Computed values

Calculations on orthorhombic Ge<sub>3</sub>SeTe<sub>2</sub> [#59] (-1.2% uniaxial deformation along [100]) with r2SCAN yield a cell volume per atom of 26 Å³ per atom. With MACE-MPA-0 (machine-learned potential), we obtain for orthorhombic IrMn<sub>2</sub>O<sub>4</sub> [#65] (remark: doubtful: it relaxed to a cell whose proportions differ from the given one's by over 8%) a cell volume per atom of 13 Å³ per atom. Calculations on Y4Zn4AlPb [P4/m] (-1.6% biaxial strain in the (100) plane) with PET-MAD-S 1.6 (machine-learned potential) yield a cell volume per atom of 22 Å³ per atom. With HSE06, we obtain for BaTiS4 [C2/c] a cell volume per atom of 28 Å³ per atom. With r2SCAN, we obtain for Hf4B3C [Pm-3m] a cell volume per atom of 14 Å³ per atom. Calculations on orthorhombic As<sub>3</sub>InS<sub>6</sub> [#36] with PBEsol yield a cell volume per atom of 23 Å³ per atom. When unstrained Pt2Si (I4/mmm) is measured, the volume is 15.49 Å³/atom (diffraction). With PET-OMat-S (machine-learned potential), we obtain for tetragonal diplatinum silicide [#139] (-1% uniaxial deformation along [110]) a cell volume per atom of 16 Å³ per atom. Calculations on monoclinic GaMn<sub>16</sub>Ge [#12] with r2SCAN yield a cell volume per atom of 11 Å³ per atom. Calculations on orthorhombic ordered Sn<sub>0.375</sub>Si<sub>0.625</sub> [#25] with PET-OMAD-S (machine-learned potential) yield a cell volume per atom of 25 Å³ per atom. With PBEsol, we obtain for monoclinic NiIrPtSi<sub>3</sub> [#6] a cell volume per atom of 13 Å³ per atom. With PET-OMAD-S (machine-learned potential), we obtain for Sc4GeSe3 [P2/c] a cell volume per atom of 20 Å³ per atom. With PBEsol, we obtain for triclinic VN<sub>4</sub> [#2] (remark: not the ground state) a cell volume per atom of 8 Å³ per atom. With PET-OMat-S (machine-learned potential), we obtain for orthorhombic Pt<sub>4</sub>Ti<sub>2</sub>HfSb<sub>4</sub> [#39] a cell volume per atom of 22 Å³ per atom. Calculations on monoclinic ordered SnS<sub>1.5</sub>Se<sub>0.5</sub> [#6] with HSE06+D3 yield a cell volume per atom of 25 Å³ per atom. With SOGGA11, we obtain for hexagonal InRhCe [#189] (biaxially strained by -0.75% in the (0001) plane) a cell volume per atom of 22 Å³ per atom. Calculations on trigonal Cd<sub>2</sub>NaCsSb<sub>2</sub> [#164] (-1.5% uniaxial deformation along [1-100]) with r2SCAN yield a cell volume per atom of 33 Å³ per atom. With PET-OMat-S (machine-learned potential), we obtain for tetragonal Sn<sub>3</sub>AgAu<sub>4</sub>Sr<sub>2</sub> [#115] (biaxially strained by +2% in the (001) plane) a cell volume per atom of 26 Å³ per atom. Calculations on hexagonal AuSrAs [#187] with LDA yield a cell volume per atom of 23 Å³ per atom. As measured, unstrained ZrSiO4 (I41/a) has a volume of 9.81 Å³/atom (diffraction). Calculations on reidite (zirconium orthosilicate) (biaxially strained by +1.5% in the (110) plane) with r2SCAN yield a cell volume per atom of 10 Å³ per atom. With MACE-MPA-0 (machine-learned potential), we obtain for monoclinic PdHf<sub>3</sub>Si<sub>3</sub> [#12] a cell volume per atom of 17 Å³ per atom. With HSE06, we obtain for rhombohedral HfSc<sub>2</sub>SrO<sub>6</sub> [#148] a cell volume per atom of 14 Å³ per atom. With PBEsol, we obtain for tetragonal Ir<sub>2</sub>FeMo [#123] (-1.2% uniaxial deformation along [001]) a cell volume per atom of 13 Å³ per atom. Calculations on orthorhombic CuPd<sub>6</sub>Nb [#38] (biaxially strained by +1% in the (010) plane) with PET-OMAD-S (machine-learned potential) yield a cell volume per atom of 15 Å³ per atom. Calculations on Sc6O6SeS2 [P-31m] with r2SCAN yield a cell volume per atom of 14 Å³ per atom.